DFT results

| crystal | symmetry | case | method | remark | effective mass of electrons [m_e] | measured |
|---|---|---|---|---|---|---|
| cubic germanium(IV) bromide (GeBr4) | P-43m, no. 215 | biaxial ε∥ = +3%, (001) plane | r²SCAN+D3(BJ) | doubtful | 0.62 | - |
| rhombohedral Li2 Mn1 O8 V3 | R3m, no. 160 | under uniaxial strain of -1% in the [0001] direction | PBE | doubtful: the gap is so narrow that the bands may be inverted | 1.67 | - |
| ScPb2VO6 | Amm2 | - | PBEsol | - | 1.41 | - |
| Mn2BiI | P3m1 | - | PBE | doubtful | 0.44 | - |
| SnSi5Ge6 | Cm | -1.2% uniaxial strain along [100] | GFN1-xTB (tight binding) | doubtful | 0.33 | - |
| 18R-zinc(II) sulfide | R3m, no. 160 | - | PBEsol | - | 0.17 | ZnS (F-43m): electron mass = 0.2 m_e (infrared cyclotron resonance in pulsed fields) |
| HfSi3O8 | P2/m | on the lattice of GeSi3O8 | r²SCAN | doubtful | 0.86 | - |
| trigonal Mo1 Se3 Te1 W1 | P3m1, no. 156 | biaxial ε∥ = -1.2%, (0001) plane | r²SCAN+D3(BJ) | doubtful | 0.60 | - |